Calculated properties

According to GGA-PBEsol, In$_{2}$SbBi in #11 (remark: doubtful) has an average DOS within approximately ±0.2 eV of the Fermi level of 0.266 states/eV per atom.

According to GGA-PBE, the (110) surface of Heusler LiAg2In in Fm-3m (4.7 Å film) has an average DOS within approximately ±0.2 eV of the Fermi level of 0.605 states/eV per atom.

According to revPBE, the (1 1 0) surface plane of Cu (copper) in #225 (slab thickness = 7.6 Å) (remark: doubtful) has an average DOS within approximately ±0.2 eV of the Fermi level of 0.374 states/eV per atom.

According to DFT-LDA, the (0 0 1) surface plane of OsO$_{2}$ (osmium dioxide) in #136 (slab thickness = 11.2 Å) has an average DOS within approximately ±0.2 eV of the Fermi level of 0.404 states/eV per atom.

According to SCAN, the (10$\bar{1}$0) surface plane of ZrTa$_{2}$C$_{3}$ in #164 (slab thickness = 11.0 Å) has an average DOS within approximately ±0.2 eV of the Fermi level of 0.260 states/eV per atom.

According to GGA-PBE, a (001) film of FeMoSi2 (about 9 Å thick (on the ordered crystal's own axes)) has an average DOS within approximately ±0.2 eV of the Fermi level of 0.898 states/eV per atom, a spin polarization near the Fermi level of -14.25 % and a largest local magnetic moment (spin contribution) of 1.472 Bohr magnetons.

At the DFT-LDA level, a nanosheet of NbWO$_{4}$ in #8 (2 monolayers) shows an average DOS within approximately ±0.2 eV of the Fermi level of 0.326 states/eV per atom.

At the optB88-vdW level, NiMoP$_{2}$ in #194 shows an average DOS within approximately ±0.2 eV of the Fermi level of 0.311 states/eV per atom.

According to r2SCAN meta-GGA, FeSe (iron selenide) in #129 (remark: doubtful) has an average DOS within approximately ±0.2 eV of the Fermi level of 0.719 states/eV per atom and a mean Fermi velocity ⟨v$_{F}$⟩ of 2.569 10⁵ m/s.

According to RPBE, RhCo4 in I4/m has an average DOS within approximately ±0.2 eV of the Fermi level of 1.154 states/eV per atom, a spin polarization near the Fermi level of -66.85 % and a largest local magnetic moment (spin contribution) of 1.731 Bohr magnetons.

At the r2SCAN meta-GGA level, NbPS in Immm shows an average DOS within approximately ±0.2 eV of the Fermi level of 0.553 states/eV per atom.

At the r2SCAN meta-GGA level, LaMn$_{2}$Si$_{2}$ in #139 shows an average DOS within approximately ±0.2 eV of the Fermi level of 0.577 states/eV per atom, a spin polarization near the Fermi level of -38.48 % and a largest local magnetic moment (spin contribution) of 2.307 Bohr magnetons. In the lab, it shows an ordered moment of 2.4 μB (for Mn, roughly, the total moment in a canted structure, at 2 K, by neutron diffraction).

According to GGA-PBEsol, the (10$\bar{1}$0) surface plane of CrPtTe$_{4}$ in #164 (slab thickness = 13.7 Å) has an average DOS within approximately ±0.2 eV of the Fermi level of 0.492 states/eV per atom, a spin polarization near the Fermi level of 18.42 % and a largest local magnetic moment (spin contribution) of 2.704 Bohr magnetons.

At the RPBE level, the (1 0 0) surface plane of CoAuGeSi in #31 (slab thickness = 3.6 Å) shows an average DOS within approximately ±0.2 eV of the Fermi level of 0.725 states/eV per atom.

At the GGA-PBE level, the (1 1 1) surface plane of L12 PtNi$_{3}$ (slab thickness = 8.3 Å) shows an average DOS within approximately ±0.2 eV of the Fermi level of 1.592 states/eV per atom, a spin polarization near the Fermi level of -70.14 % and a largest local magnetic moment (spin contribution) of 0.776 Bohr magnetons.

According to DFT-LDA, the (1 0 0) surface plane of MoRuN$_{2}$ in #58 (slab thickness = 9.9 Å) has an average DOS within approximately ±0.2 eV of the Fermi level of 0.662 states/eV per atom.

According to GGA-PBE, the (100) surface of Ca6AuMg in C2/m (11.8 Å film) has an average DOS within approximately ±0.2 eV of the Fermi level of 1.022 states/eV per atom.

According to PBE+D3(BJ), HfSnSe$_{3}$Te in #8 has an average DOS within approximately ±0.2 eV of the Fermi level of 0.282 states/eV per atom.

According to GGA-PBEsol, the (0001) surface of WMo3 in R-3m (3.7 Å film) has an average DOS within approximately ±0.2 eV of the Fermi level of 1.473 states/eV per atom.

According to GGA-PBEsol, the (1 1 1) surface plane of body-centered cubic molybdenum (slab thickness = 9.9 Å) has an average DOS within approximately ±0.2 eV of the Fermi level of 0.736 states/eV per atom.

At the GGA-PBEsol level, the (100) surface of W2CoB2 in Immm (9.5 Å film) shows an average DOS within approximately ±0.2 eV of the Fermi level of 0.468 states/eV per atom.

According to r2SCAN+rVV10, a (10$\bar{1}$1)-oriented film of In (indium) (approximately 12 Å thick) (remark: doubtful: the k-mesh, or the interpolation on it, may be too coarse) has an average DOS within approximately ±0.2 eV of the Fermi level of 0.586 states/eV per atom.

At the GGA-PBEsol level, the (0 0 1) surface plane of Pt (platinum) in #225 (slab thickness = 4.0 Å) shows an average DOS within approximately ±0.2 eV of the Fermi level of 1.945 states/eV per atom.

At the GGA-PBE level, the (1 1 0) surface plane of ordered Hf$_{0.5}$Zr$_{0.5}$N in #123 (slab thickness = 9.0 Å) shows an average DOS within approximately ±0.2 eV of the Fermi level of 0.422 states/eV per atom.

According to GGA-PBEsol, a (110)-oriented film of RuZr (around 11 angstroms thick, outermost ruthenium swapped out for molybdenum) has an average DOS within approximately ±0.2 eV of the Fermi level of 0.911 states/eV per atom.

According to revPBE, a (010)-oriented film of WZrSi$_{2}$ (roughly 10 angstroms thick, using the ordered phase's crystallographic axes, outermost zirconium atoms replaced by hafnium) has an average DOS within approximately ±0.2 eV of the Fermi level of 0.670 states/eV per atom.

According to GGA-PBE, the (0 0 1) surface plane of AuAg$_{3}$ in #59 (slab thickness = 10.0 Å) (remark: doubtful: the k-mesh, or the interpolation on it, may be too coarse) has an average DOS within approximately ±0.2 eV of the Fermi level of 0.256 states/eV per atom.

At the DFT-LDA level, a (001)-oriented film of PbTe (lead telluride) (around 10 angstroms thick, outermost lead swapped out for cadmium) (remark: doubtful) shows an average DOS within approximately ±0.2 eV of the Fermi level of 0.466 states/eV per atom.

At the PW91 level, the (1 1 0) surface plane of Heusler MnRh$_{2}$Ge in #225 (slab thickness = 6.4 Å) shows an average DOS within approximately ±0.2 eV of the Fermi level of 0.720 states/eV per atom, a spin polarization near the Fermi level of 18.49 % and a largest local magnetic moment (spin contribution) of 4.169 Bohr magnetons.

According to GGA-PBE, HfTaNbC$_{3}$ in #44 has an average DOS within approximately ±0.2 eV of the Fermi level of 0.288 states/eV per atom.

At the PBE+D3(BJ) level, a nanosheet of NbWS$_{4}$ in #6 (1 monolayer) shows an average DOS within approximately ±0.2 eV of the Fermi level of 0.486 states/eV per atom.

At the revPBE level, the (0 1 0) surface plane of ZrPtSi$_{2}$ in #26 (slab thickness = 13.8 Å) shows an average DOS within approximately ±0.2 eV of the Fermi level of 0.630 states/eV per atom.